Computed values

r2SCAN predicts that Hf2Co17 [R-3m, No. 166] has a volume of 11.9 A^3/atom. r2SCAN gives Mn2CuB2 [P4/mbm, No. 127] a volume of 9.4 A^3/atom. HSE06 gives Na2CoGaO4 [Pc, No. 7] a volume of 13.3 A^3/atom. r2SCAN predicts that scandium monotelluride [Fm-3m, No. 225] has a volume of 25.5 A^3/atom. In experiments on ScTe (P63/mmc), the volume is 24.71 Å³/atom (293 K, diffraction). r²SCAN+U gives CuFeO(PO4) [Pnma] a volume of 10.8 A^3/atom. Experimentally, it has a volume of 10.77 Å³/atom (diffraction). r2SCAN predicts that BaLa2Ta2N6 [I4/mmm] has a volume of 16.1 A^3/atom. r2SCAN predicts that Mn2Pt5Ga [Pbam] has a volume of 14.8 A^3/atom. HSE06 gives Sr2Hf3O8 [C2/m] a volume of 15.2 A^3/atom. rev-vdW-DF2 predicts that As2Se2S [C2/m, No. 12] has a volume of 23.1 A^3/atom. PBEsol gives chromium monosilicide [P213, No. 198] a volume of 11.8 A^3/atom. Experiment gives it a volume of 12.33 Å³/atom (diffraction). r²SCAN+rVV10 gives Ga4Ge3O12 [P-1, No. 2] a volume of 9.5 A^3/atom. r2SCAN predicts that MgAl2GeN4 [I-4, No. 82] has a volume of 11.0 A^3/atom. r2SCAN gives orthorhombic bismuth metasilicate [Cmc21, No. 36] a volume of 14.0 A^3/atom. r²SCAN+rVV10 predicts that Ag2BeSnTe4 [I-42m, No. 121] has a volume of 29.9 A^3/atom. r2SCAN predicts that Sc6SbSe5 [C2/m, No. 12] has a volume of 21.2 A^3/atom. r²SCAN+rVV10 predicts that LiBrO4·3H2O [P63mc, No. 186] has a volume of 9.1 A^3/atom. Experiment gives it a volume of 9.84 Å³/atom (296 K, diffraction). HSE06+D3 gives BaB2Se6 [Cmce, No. 64] a volume of 23.6 A^3/atom. Measurements on it find a volume of 24.85 Å³/atom (diffraction). r2SCAN predicts that Rb2Au5In3 [C2/m] has a volume of 26.1 A^3/atom. r2SCAN gives Ba2MnO4 [I4/mmm] a volume of 14.6 A^3/atom. r2SCAN gives ErFe2Co3 [Cmmm, No. 65] a volume of 14.1 A^3/atom. r2SCAN predicts that Fe4Co5 [I4/mmm, No. 139] has a volume of 11.4 A^3/atom. r2SCAN gives GdCo4Sn6 [I-42m] a volume of 18.9 A^3/atom. r2SCAN predicts that Bi3Cu2Sb3O14 [R-3m, No. 166] has a volume of 12.7 A^3/atom. HSE06 gives Ca2MnWO6 [R3, No. 146] a volume of 12.4 A^3/atom.